Task: estimate the GW (G0W0@LDA) result for NaI (space group Fm-3m).
Answer: calculated smallest direct gap 5.633 eV
In the lab, it shows a band gap of 5.9 eV.

Q: What does DFT-PBE give for Li3AsO4 (space group Pmn21)?
A: The calculated smallest direct gap is 4.286 eV.

Task: estimate the PW91 result for AlH3 (space group R-3c) (-2.4% biaxial strain in the (0001) plane, other dimensions held).
Answer: calculated smallest direct gap 2.511 eV
In experiments on unstrained AlH3 (R-3c), the optical gap is 3.72 eV (powder, UV-vis diffuse reflectance absorption edge).

Task: estimate the GW (G0W0@PBE) result for HfGe2TiO8 (space group C2/m) (-1% biaxial strain in the (010) plane).
Answer: calculated smallest direct gap 3.159 eV